Computed values

Q: What does PET-OMat-S (machine-learned potential) give for B1 NaI?
A: The volume is 34.9 Å³ per atom.
In experiments on NaI (Fm-3m), the volume is 33.90 Å³/atom (diffraction).

Q: What does r2SCAN give for Sc3GaAl2N6 (Amm2) (+1.2% biaxial strain in the (100) plane)?
A: The direction-averaged hole mass m_h (harmonic mean) is 0.424 m₀, the total energy per atom referenced to zero strain is 3.577 meV/atom and the average in-plane normal stress (+ tensile, − compressive) is 4.088 GPa.

Q: What does PET-OMat-S (machine-learned potential) give for Ru2Ni2CuAl5 (P2/m)?
A: The volume is 12.9 Å³ per atom.

Q: What does PBE give for CaZnSn2 (P4/mmm)?
A: The volume is 24.6 Å³ per atom.

Task: estimate the PBE result for spinel CdIn2Se4 (+1.6% uniaxial strain along [111]).
Answer: total energy per atom referenced to zero strain 1.378 meV/atom and applied uniaxial stress (σ > 0 for tension) 1.081 GPa

Q: What does r²SCAN+SOC give for NbW5 (Cmmm) (at 12 GPa)?
A: The calculated band gap E_g is 0.00 eV.

Task: estimate the PBE result for TaNbFe4Al2 (R-3m).
Answer: volume 12.9 Å³ per atom

Task: estimate the r2SCAN result for Sr2InPO6 (P4/mmm) (remark: doubtful).
Answer: direction-averaged hole mass m_h (harmonic mean) 0.597 m₀

Task: estimate the r2SCAN result for Nb2TiWO8 (Cm) (+1.5% uniaxial strain along [001], other dimensions held).
Answer: mean nearest-neighbour (NN) spacing 1.915 Å, d_min(Ti–first shell) 1.930 Å and maximum distance from Ti to its first-shell neighbors 2.220 Å

Q: What does r2SCAN give for ZrSe2 (I4_1/amd)?
A: The E − E(P21/c) is 37.55 meV/atom.

Task: estimate the RPBE result for MgZnO2 (Cm) (Cm order with 50% unlike pairs).
Answer: volume 12.8 Å³ per atom

Q: What does LDA give for Zn2SnSiO6 (R3) (+3% biaxial strain in the (11-20) plane)?
A: The CBM effective mass is 0.24 m₀.

Task: estimate the r2SCAN result for ThB6 (Pm-3m) (-1.6% biaxial strain in the (001) plane).
Answer: volume 9.6 Å³ per atom
Measurements on unstrained ThB6 (Pm-3m) find a volume of 9.94 Å³/atom (diffraction).

Q: What does r2SCAN give for bcc Be?
A: The cell length a is 2.502 Å, the density is 1.912 g/cm3, the mean nearest-neighbour (NN) spacing is 2.166 Å and the d_min(Be–any atom) is 2.166 Å.
Measurements on it find a = 2.551 Å (β (bcc), phase stable above 1523 K) and a density of 1.806 g/cm³ (bcc, 1523 K).

Q: What does PBE give for LiMg6GaO8 (P4/mmm) (+1% uniaxial strain along [110]) (remark: doubtful)?
A: The direction-averaged hole mass m_h (harmonic mean) is 1.436 m₀.

Q: What does PBEsol give for stannite Cu2ZnGeS4 (I-42m)?
A: The E_form is -0.49 eV atom⁻¹.

Q: What does PBEsol give for SiSn (Fm-3m) (remark: doubtful: it includes the strain energy of another functional's geometry)?
A: The E − E(R3m) is 75.70 meV/atom.

Task: estimate the r2SCAN result for SiMo4Ge7 (Pm) (+4.5% biaxial strain in the (001) plane).
Answer: cell length a 6.604 Å, length of lattice vector b 3.595 Å, lattice parameter c 8.390 Å, density 7.672 g/cm3, mean nearest-neighbour (NN) spacing 2.622 Å and d_min(Mo–first shell) 2.544 Å

Task: estimate the r2SCAN result for InGa2P2Sb (P3m1).
Answer: volume 24.8 Å³ per atom

Q: What does LDA give for 3R-MoS2 (R3m)?
A: The volume is 16.9 Å³ per atom.
Experiment gives it a volume of 17.61 Å³/atom (diffraction).

Task: estimate the PET-OMat-S (machine-learned potential) result for Li2NiW2O8 (P-1) (-1% biaxial strain in the (010) plane).
Answer: volume 10.7 Å³ per atom
In the lab, unstrained Li2NiW2O8 (P-1) shows a volume of 10.34 Å³/atom (diffraction).

Task: estimate the PBEsol result for Ta2CS (R-3m) (-3.6% biaxial strain in the (10-10) plane, other dimensions held).
Answer: mean density of states in a window of roughly ±0.2 eV centred on E_F 0.311 states/eV per atom, average v_F 6.178 10⁵ m/s, total energy per atom referenced to zero strain 66.16 meV/atom and average in-plane normal stress (+ tensile, − compressive) -23.84 GPa

Q: What does PBEsol give for InGaAlSb3 (P3m1) (+2.4% uniaxial strain along [11-20]) (remark: without LO-TO splitting)?
A: The highest optical phonon frequency at Γ is 309 cm^-1.

Task: estimate the PBE result for HfSiO4 (F-43m) (+1% biaxial strain in the (111) plane).
Answer: total energy per atom referenced to zero strain 1.738 meV/atom and average in-plane normal stress (+ tensile, − compressive) 1.309 GPa